First-principles data

Calculations on CoCsF₄Li (P4/mmm, no. 123) with MACE-MPA-0 (machine-learned potential) yield a volume of 17 Å³ per atom. With SevenNet-0+D3(BJ) (machine-learned potential), we obtain for α-N₄Si₃ (+1.2% biaxial strain in the (0001) plane) a volume of 11 Å³ per atom. As measured, unstrained N4Si3 (P31c) has a volume of 10.49 Å³/atom (diffraction). Calculations on w-InN with PET-OMat-S+D3(BJ) (machine-learned potential) yield a volume of 16 Å³ per atom. When InN (P63mc) is measured, the volume is 15.39 Å³/atom (diffraction). With PET-OMat-S (machine-learned potential), we obtain for In₃N₆Sc₂Y (Cm, no. 8) a volume of 13 Å³ per atom. With DFT (PBE), we obtain for ClCu (Fm3̄m, no. 225) a volume of 17 Å³ per atom. Experimentally, ClCu (P63mc) has a volume of 21.25 Å³/atom (diffraction). With DFT (PBE), we obtain for CuLi₂N (P3m1, no. 156) (+4.5% uniaxial strain along [11-20]) a volume of 12 Å³ per atom. With DFT (PBE), we obtain for orthorhombic Ba₂Cu₃LaO₇ (-2% uniaxial strain along [001]) a volume of 14 Å³ per atom. With r2SCAN meta-GGA, we obtain for Hf2ZrTaSi4 (Pmm2) a volume of 17 Å³ per atom. With r2SCAN+D3(BJ), we obtain for ordered In₁.₅Ga₀.₅O₃ (R3, no. 146) a volume of 12 Å³ per atom. Calculations on GaSbTi₆ (P6̄m2, no. 187) (at 10 GPa) with DFT (PBE) yield a volume of 16 Å³ per atom. Calculations on ordered Sc₀.₆Al₀.₄N (R3̄m, no. 166) with PET-OMat-S (machine-learned potential) yield a volume of 10 Å³ per atom. Calculations on O₂Sn (P6₂22, no. 180) with AM05 yield a volume of 23 Å³ per atom. Measurements on O2Sn (P42/mnm) find a volume of 11.92 Å³/atom (diffraction). With DFT (PBE), we obtain for B2 AlPd a volume of 15 Å³ per atom. Calculations on AsAu₂O₈P (C2, no. 5) with DFT (PBE) yield a volume of 16 Å³ per atom. Calculations on cubic BiK₃ (+2% uniaxial strain along [110]) with rev-vdW-DF2 yield a volume of 41 Å³ per atom. Measurements on unstrained BiK3 (P63/mmc) find a volume of 45.17 Å³/atom (diffraction). With DFT (PBEsol), we obtain for CoIrRu₂Si₈ (R3m, no. 160) (at 3 GPa) a volume of 14 Å³ per atom.